Simulation summary

HfZr4N5 in R-3m, -1.5% uniaxial strain along [0001] by PET-MAD-S 1.6 (machine-learned potential) -> energy relative to the unstrained cell 2.209 meV/atom, uniaxial stress, positive in tension -3.850 GPa
HfTi2Nb3C5N in Cm by DFT (PBE) -> volume 11.0 Å³ per atom
NbSiC2 in P63mc by DFT-LDA -> density of states within about 0.2 eV of the Fermi level 0.407 states/eV per atom
Pt2NiCu9 in P4/mmm by LAK (remark: doubtful) -> density of states within about 0.4 eV of the Fermi level 0.426 states/eV per atom
CdHgSe2 in P-4m2 by DFT (PBEsol) -> volume 28.6 Å³ per atom
Ta6ZrC7 in R-3m by DFT (PBEsol) -> density of states within about 0.4 eV of the Fermi level 0.295 states/eV per atom
WSiC2 in R3m by DFT (PBE) -> density of states within about 0.2 eV of the Fermi level 0.396 states/eV per atom, mean Fermi velocity 3.400 10⁵ m/s
SrO2 in I41/amd by DFT (PBEsol) -> volume 19.1 Å³ per atom [experimental value: SrO2 (I4/mmm): volume = 13.76 Å³/atom (diffraction)]